## AlB₃P₄ (space group No. 215), uniaxial strain ∥ [111]: +4.5%
GW (G₀W₀@PBE) results
calculated smallest direct gap: 1.271 eV

## ZnPbS₂ (space group No. 166)
PBE results
calculated smallest direct gap: 0.903 eV

## ordered Hf₀.₅Ti₀.₅O₂ (space group No. 51), ordering with Pmma symmetry, 0% of pairs unlike
PBE results
calculated smallest direct gap: 3.495 eV

## ordered W₀.₅Mo₀.₅Se₂, 2D sheet, biaxially strained in plane by +2%
rSCAN results
calculated smallest direct gap: 1.365 eV

## Sr2H2ClBr (space group P4mm), at 12 GPa
GLLB-SC results
calculated smallest direct gap: 5.536 eV

## CdKCO₃F (space group No. 187)
GW (G₀W₀@PBE) results
calculated smallest direct gap: 3.860 eV
experiment: optical gap = 5.11 eV (powder, diffuse reflectance)

## Mg2SnGeO6 (space group R3), +0.8% uniaxial strain along [1-100]
vdW-DF-C09 results
calculated smallest direct gap: 3.220 eV

## Au₃RbPI (space group No. 156), applied [11-20]–[0001] shear of +4.5%
HSE06 results
calculated smallest direct gap: 1.045 eV

## Janus SnSSe (space group P3m1)
GW (G₀W₀@PBE) results
calculated smallest direct gap: 1.871 eV

## Ga5NP4 (space group R3m)
LAK results
remark: doubtful: the gap is so narrow that the bands may be crossed or inverted
calculated smallest direct gap: 0.068 eV

## CSiO₄ (space group No. 164)
PBEsol results
calculated smallest direct gap: 1.980 eV

## In8TeSSe6 (space group R3m), -3% biaxial strain in the (0001) plane
HSE06@PBE results
calculated smallest direct gap: 1.500 eV

## InSc₄YN₆ (space group No. 12)
WC results
calculated smallest direct gap: 1.424 eV

## Hf₃Si₃N₈ (space group No. 146), uniaxial strain ∥ [0001]: +2.25%
PW91 results
calculated smallest direct gap: 2.781 eV

## vacancy-ordered double perovskite cesium chloroplatinate, (001) biaxial strain, ε = +1.5%
GW (G₀W₀@PBE) results
calculated smallest direct gap: 4.397 eV
experiment: unstrained Cs2PtCl6 (Fm-3m): optical gap = 2.16 eV (powder)

## VInCd₂O₆ (space group No. 12), uniaxial strain ∥ [001]: +2%
PBEsol results
calculated smallest direct gap: 1.192 eV

## AlYSe₃ (space group No. 167)
HSE06@PBE results
calculated smallest direct gap: 1.546 eV

## ordered Al₀.₅Ga₀.₅N (space group No. 166), at the lattice parameters of ScGaN₂
MS2 results
calculated smallest direct gap: 1.805 eV

## arsenic(V) oxide (space group No. 43), at the lattice parameters of P₂O₅
HSE06@PBE results
calculated smallest direct gap: 3.878 eV

## GaSBr (space group Pmmn), -3.6% uniaxial strain along [010], other dimensions held
GW (G₀W₀@PBE) results
calculated smallest direct gap: 2.200 eV

## Ba2BiTaO6 (space group Pmm2)
SCAN results
calculated smallest direct gap: 2.510 eV
experiment: Ba2BiTaO6 (R-3): band gap = 3.2 eV (film, 40 nm, optical absorption)

## silicon dioxide (space group No. 15), (001) biaxial strain, ε = -1.5%
r2SCAN+D3(BJ) results
calculated smallest direct gap: 6.232 eV
experiment: unstrained SiO2 (P42/mnm): optical gap = 8.75 eV (single crystal, 290 K, optical absorption threshold)

## potassium tritelluride (space group No. 62)
HSE06 results
remark: doubtful: the k-points may have missed a band edge, or a crossing of bands
calculated smallest direct gap: 1.568 eV

## Bi₂Ca₄O (space group No. 139), uniaxial strain ∥ [001]: -3%
PBE0@PBE results
calculated smallest direct gap: 2.562 eV